Compound  Symmetry  Case  expt.  Theory  B_0 [GPa]
rhombohedral ZnInPS  R3m, No. 160  -  -  MACE-MPA-0+D3(BJ) (machine-learned potential)  68
tetragonal K2MnBr4  I4/mmm, No. 139  in the Rb2MnBr4 lattice  -  MACE-MPA-0 (machine-learned potential)  12
tetragonal MgLa2Cu3Al4  P-4m2, No. 115  -  -  HSE06  73
rhombohedral MgSn3S4  R-3m, No. 166  -  -  SevenNet-l3i5 (machine-learned potential)  56
tetragonal SrRhHgGa2  P4/mmm, No. 123  -  -  PBEsol  74
In4Ga2AlP7  R3m  -  -  PET-MAD-S 1.6 (machine-learned potential)  70
CsScMnI6  P312  -  -  PET-OMat-S (machine-learned potential)  10
monoclinic NbV3Co4Si4  Pm, No. 6  -  -  PET-OMat-S (machine-learned potential)  205
rhombohedral scandium aluminate  R-3, No. 148  -  ScAlO3 (Pnma): bulk modulus 218 GPa (isothermal equation of state from diffraction to 5.2 GPa)  PBEsol  165
La2PdZnAs2O2  P-4m2  -  -  MACE-MPA-0 (machine-learned potential)  85
tetragonal K4Cd4As2BiSb  I4mm, No. 107  -  -  PBEsol  25
hexagonal W2GaC  P6_3/mmc, No. 194  in the Cr2GaC lattice  -  PBEsol  384
tetragonal Mn2Ta2CSi2  I4/mmm, No. 139  -  -  PBEsol  233
cubic NiPt3  Pm-3m, No. 221  in the NiCd3 lattice  -  PBEsol  68
trigonal InAl3PAs3  P3m1, No. 156  -  -  r2SCAN  74
trigonal Li7Ag2  P-31m, No. 162  -  -  r2SCAN  24
trigonal Li2Ta2SeTe3  P3m1, No. 156  under 4 GPa  -  PBEsol  80
tetragonal Ta3MnFe2  P4/mmm, No. 123  -  -  r2SCAN  222
orthorhombic Ba2TiO3H  Immm, No. 71  -  -  HSE06  94
trigonal PbBi2O6  P-31m, No. 162  -  -  WC  78
cubic TaMoW2  Fm-3m, No. 225  -  -  r2SCAN  279
orthorhombic Mg2Al  Cmcm, No. 63  -  -  EAM (force field)  51
cubic SrCa3O4  Pm-3m, No. 221  -  -  rigid-ion Morse (force field)  104
TlInF6  R-3  on the lattice of TlGaF6  -  PBEsol  50
monoclinic Cu2CdSnSTe3  Cm, No. 8  -  -  MACE-MPA-0 (machine-learned potential)  44
KGaC2O6  R-3  -  -  MACE-MPA-0+D3(BJ) (machine-learned potential)  60
trigonal SrRu2O6  P-31m, No. 162  -  -  PBEsol  101
trigonal CsRbMgFeH6  P3m1, No. 156  -  -  PET-OMat-S (machine-learned potential)  21
MnNi2Li  Fm-3m  -  -  PBEsol  132
rhombohedral MnIr2Ga4  R-3m, No. 166  -  -  MACE-MPA-0 (machine-learned potential)  143
RuGa2Al6  P-62m  -  -  MACE-MPA-0 (machine-learned potential)  93
monoclinic K2YBiS4  P2/m, No. 10  -  -  AM05  42